Computed values

| compound | space group | case | method | net magnetic moment μ [Bohr magnetons per atom] | measured |
|---|---|---|---|---|---|
| Ag2KVF6 | Fm-3m | - | PBEsol | 0.16 | - |
| NaTlNi$_2$O$_3$ | P2$_1$2$_1$2$_1$, no. 19 | - | PBE+U | 0.00 | - |
| Gd$_2$CF$_2$ | P$\bar{3}$m1, no. 164 | - | PBEsol+U | 2.80 | - |
| Fe$_3$Co$_2$ | C2/m, no. 12 | (010) plane strained biaxially by +2% | PBE | 2.28 | - |
| pyrochlore Y$_2$Mn$_2$O$_7$ | - | magnetic ordering: ferromagnetic | LDA+U | 0.55 | Y2Mn2O7 (Fd-3m): saturation moment per atom 0.4818 μB (powder, 5 K, magnetization versus field) |
| IrCo7 | P-6m2 | -1.5% biaxial strain in the (0001) plane | PBEsol | 1.47 | - |
| FeIr$_2$Sn$_3$ | Cmmm, no. 65 | at the lattice parameters of FeCo$_2$Sn$_3$ | r2SCAN | 0.30 | - |
| LaBiFe$_2$O$_6$ | R3, no. 146 | magnetic ordering: ferromagnetic | revTPSS | 0.84 | - |
| Mo$_3$VS$_4$Se$_4$ | P3m1, no. 156 | - | r²SCAN+rVV10 | 0.08 | - |
| VPtSSe$_3$ | Pm, no. 6 | - | r²SCAN+rVV10 | 0.17 | - |
| Co$_3$Ag | Imm2, no. 44 | strained +1.5% in shear between [001] and [010] | PBEsol | 1.22 | - |
| VAlO3 | R32 | +2% uniaxial strain along [11-20] | revPBE | 0.40 | - |